Formula & Symmetry & Theory & Result & experimental value \\
\hline
AgAsSe2 & Cc & DFT (r2SCAN) & D_calc 5.93 g/cm^3; energy above the convex hull of competing phases 24 meV atom⁻¹; atomization energy per atom 2.83 eV atom⁻¹ & - \\
LuAg3Te3 & R-3c, no. 167 & r2SCAN+rVV10 & net magnetization 0.00 μB/atom & - \\
CsLa2Cl7 & Cmcm & hybrid DFT (HSE06) & computed Eg 5.26 eV & - \\
Bi4Mg5Sr & P-3m1, no. 164 & r2SCAN+rVV10 & V/N 29.6 Å3/atom & - \\
cesium thioantimonate(V) (Cs3SbS4) & Pnma, no. 62 & DFT (r2SCAN) & r2SCAN-calculated ε_inf 3.57 & - \\
LiZn2AlS4 & I-4 & DFT (r2SCAN) & D_calc 3.12 g/cm^3; energy above the convex hull of competing phases 13 meV atom⁻¹; atomization energy per atom 3.71 eV atom⁻¹ & - \\
Fe3MnTa2 & P6_3/mmc, no. 194 & r2SCAN with spin-orbit coupling, self-consistent & MCA constant K from self-consistent r2SCAN calculations -7.62 MJ/m³; MAE per magnetic atom (r2SCAN, self-consistent) -0.963 meV & - \\
Ag2FeNbO6 & R3 & DFT (PBE) & net magnetization 0.00 μB/atom & - \\
Cu3Au-type Pd3Mn & - & DFT (PBE) & maximum on-site magnetic moment 3.97 μB; saturation magnetic polarisation Js 0.90 T; magnitude of the spin polarization at the Fermi level 21 %; FM stabilisation energy against the most favourable competing order 24 meV per magnetic atom & Pd3Mn (I4/mmm): ordered moment = 4 μB (powder, for Mn, neutron diffraction) \\
SnCsN & F-43m, no. 216 & vdW-DF3-opt2 & V/N 27.9 Å3/atom & - \\
Cr6Cu3Li4Se12 & P1, no. 1 & r2SCAN+rVV10 & E_f -0.81 eV atom⁻¹ & - \\
Mn6Ca2SrN6 & R-3, no. 148 & r2SCAN+rVV10 & maximum on-site magnetic moment 3.43 μB; saturation magnetic polarisation Js 0.00 T; FM stabilisation energy against the most favourable competing order -629 meV per magnetic atom & - \\